Calculated properties

According to DFT-PBE, WO3 (Pm-3m) has a lattice constant a of 3.834 Å, a density of 6.829 g/cm³, a mean distance to the nearest neighbour of 1.917 Å, a shortest distance from W to its first shell of neighbours of 1.917 Å and a longest distance from W to its first shell of neighbours of 1.917 Å. As measured, WO3 (Pm-3m) has a = 3.772 Å (powder). As measured, WO3 (P21/c) has a density of 7.16 g/cm³ (crystalline, approximate). At the rev-vdW-DF2 level, NbSi<sub>5</sub>C<sub>3</sub>Ge<sub>3</sub> (P3m1) shows a formation energy of 0.15 eV/atom. At the rigid-ion Morse (force field) level, GeTiO<sub>4</sub> (P6<sub>3</sub>mc) shows an energy relative to the P-6m2 order of 0.125 meV/atom. According to DFT-PBE, In<sub>2</sub>NAs (Pmn2<sub>1</sub>) (+1.2% biaxial strain parallel to (001)) has a mean in-plane stress, positive in tension of 1.378 GPa. At the DFT-PBE level, L10 iron platinum (P4/mmm) (-0.5% biaxial strain parallel to (001)) shows a lowest optical phonon at the zone centre (negative if imaginary) of 154.0 cm⁻¹. At the DFT-PBE level, Zr3Ti5Si8 (Pmm2) shows a density of states within about 0.4 eV of the Fermi level of 0.590 states/eV per atom. At the PET-OMat-S (machine-learned potential) level, gallium niobate (GaNbO<sub>4</sub>) (C2/m) shows a volume of 13.0 Å³/atom. When GaNbO4 (C2) is measured, the volume is 12.59 Å³/atom (diffraction). According to optB88-vdW, Mo<sub>3</sub>TaS<sub>5</sub>Se<sub>3</sub> (Pm) (uniaxially strained by -1.5% along [001]) has a volume of 19.7 Å³/atom. At the SCAN level, Al<sub>6</sub>Cu<sub>2</sub>NiMn<sub>3</sub> (P2/m) shows a calculated band gap of 0.00 eV. At the DFT-PBE level, Pb2HfZrO6 (I4/m) shows a calculated band gap of 2.21 eV. At the HSE06@PBE level, Ge2SSe (Pmn21) (+3.6% shear strain between [100] and [001]) shows a calculated band gap of 1.42 eV. Experimentally, unstrained Ge2SSe (alloy, Pnma) has a band gap of 1.38 eV (polarised absorption and photoreflectance). At the DFT-PBE level, a nanosheet of BiSb<sub>3</sub>S<sub>6</sub> (uniaxially strained in-plane by +1%, normal to a shortest lattice vector) shows a transverse strain in the plane of -0.042 %. According to DFT-PBEsol, B2CS (R3m) has a static dielectric constant of 10.3. At the PBE+D3 level, AgCd (Pm-3m) (remark: without LO-TO splitting) shows a highest zone-center phonon of 118 cm-1. At the DFT (LDA) level, Y<sub>2</sub>NF<sub>2</sub>Br (P-6m2) (at p = 1.5 GPa) shows a change in volume of -1.535 %. At the revTPSS level, Cd<sub>5</sub>S<sub>4</sub>Se (I4/mmm) (remark: doubtful: it includes the strain energy of another functional's geometry) shows a formation energy of -0.50 eV/atom. According to rev-vdW-DF2, WNbTe4 (P-6m2, no. 187) (-2% uniaxial strain along [1-100]) has a mean transverse strain of 0.593 %. According to Stillinger-Weber (force field), Cd8S4Se3Te (P3m1) has a lowest optical phonon at the zone centre (negative if imaginary) of 27.86 cm⁻¹. According to rigid-ion Morse (force field), Mg3ZnO4 (Cmmm) (-3% biaxial strain in the (001) plane, other dimensions held) has a lowest optical phonon at the zone centre (negative if imaginary) of 195.1 cm⁻¹. At the DFT-PBE level, Sn<sub>4</sub>As (I4/mmm) shows a density of 6.935 g/cm³, a mean distance to the nearest neighbour of 3.150 Å, a lattice constant a of 3.610 Å, a lattice constant c of 20.20 Å and a mean distance from the Sn site to its first shell of neighbours of 3.354 Å. At the PBE+D3(BJ) level, PtHfTe<sub>4</sub> (P2/m) shows a lattice constant a of 6.046 Å, a lattice constant b of 3.988 Å, a lattice constant c of 6.672 Å, a density of 9.127 g/cm³, a mean distance to the nearest neighbour of 2.769 Å and a β of the conventional cell of 91.04 °. According to DFT-PBEsol, Al<sub>4</sub>CuRu (P4/mmm) has a density of states within about 0.2 eV of the Fermi level of 0.344 states/eV per atom. According to DFT-PBEsol, Cu<sub>3</sub>CdS<sub>4</sub> (P3m1) has a formation energy of -0.27 eV/atom. According to DFT (r2SCAN), Ta<sub>2</sub>Y<sub>2</sub>BaO<sub>9</sub> (I4/mmm) (at p = 4 GPa) has an electron effective mass of 0.45 m_e. At the DFT-PBEsol level, KFeSe2 (C2/c) (-0.75% biaxial strain in the (001) plane) shows a volume of 25.3 Å³/atom. At the r2SCAN+SOC level, W<sub>3</sub>Ta<sub>2</sub>Ge<sub>2</sub>Si<sub>8</sub> (Fmm2) (+3% biaxial (001) strain at constant perpendicular cell length) shows a density of states within about 0.4 eV of the Fermi level of 0.245 states/eV per atom. According to DFT-PBEsol, tetragonal CrTeO6 (#127) has a formation energy of -1.06 eV/atom. According to DFT-PBE, AlNi (R-3m) (on the lattice of AlCu) has a magnetic moment of 0.00 μB/atom. According to DFT (r2SCAN), indium(III) phosphide (InP) (Pa-3) has a volume of 23.6 Å³/atom. As measured, InP (F-43m) has a volume of 25.27 Å³/atom (diffraction). At the AM05 level, ZnCdO<sub>2</sub> (R-3m) shows a calculated band gap of 0.00 eV. At the DFT-PBE level, WNbTaC<sub>3</sub> (P3m1) (-1% biaxial strain parallel to (0001)) shows a density of states within about 0.2 eV of the Fermi level of 0.403 states/eV per atom, an energy relative to the unstrained cell of 4.074 meV/atom and a mean in-plane stress, positive in tension of -5.811 GPa. At the WC level, HfZrO4 (P-4m2) (+1.5% biaxial strain in the (100) plane) shows an energy relative to the unstrained cell of 4.628 meV/atom and a mean in-plane stress, positive in tension of 4.122 GPa.